DFT results

Within PBEsol, Si7Ge3Sn4 [R3m] is found to have a volume of 24.3 Å³/atom.
In experiments on Sn (I41/amd), the volume is 27.06 Å³/atom (298 K, diffraction). fcc Sn was studied in GFN1-xTB (tight binding), where its volume equals 20.1 Å³/atom.
Ba2TiRuO6 [Fm-3m] was studied in PBE+rVV10L, where its volume equals 12.9 Å³/atom.
When BiOCl (P4/nmm) is measured, the volume is 18.59 Å³/atom (diffraction). matlockite-type BiOCl was studied in PBEsol, where its volume equals 18.4 Å³/atom.
In experiments on CaTiO3 (Pnma), the volume is 11.17 Å³/atom (diffraction). CaTiO3 [P4mm] was studied in MACE-MPA-0 (machine-learned potential), where its volume equals 13.1 Å³/atom.
Mg3Zn3S5Se [P3m1] was studied in PBE, where its volume equals 22.2 Å³/atom.
Measurements on ZnWO4 (P2/c) find a volume of 11.03 Å³/atom (diffraction). monoclinic ZnWO4 was studied in PBE, where its volume equals 11.4 Å³/atom.
Experiment gives GeTe (Fm-3m) at ambient pressure a volume of 27.27 Å³/atom (diffraction). Within PBEsol, α-GeTe [R3m] (at 4 GPa) is found to have a volume of 25.2 Å³/atom.
Within vdW-DF, ZrSn4S10 [P-3m1] is found to have a volume of 25.6 Å³/atom.
Within PBE+U, RbNa7Mn2O6 [C2/m] is found to have a volume of 17.2 Å³/atom.
Within rVV10, Ti3MoSe8 [P-6m2] is found to have a volume of 22.4 Å³/atom.
Ba2YCu3O8 [P4/mmm] was studied in r²SCAN, where its volume equals 12.3 Å³/atom.
CoNi4Cu5 [P-6m2] (+1.5% biaxial strain in the (0001) plane) was studied in EAM (force field), where its volume equals 11.8 Å³/atom.
Measurements on YPt3 (Pm-3m) find a volume of 16.84 Å³/atom (diffraction). L12 YPt3 was studied in MACE-MPA-0 (machine-learned potential), where its volume equals 17.8 Å³/atom.
NbMo3Se2Te6 [Cm] was studied in rev-vdW-DF2, where its volume equals 24.5 Å³/atom.
In experiments on InP (F-43m), the volume is 25.27 Å³/atom (diffraction). zinc-blende InP [F-43m] was studied in r²SCAN, where its volume equals 25.7 Å³/atom.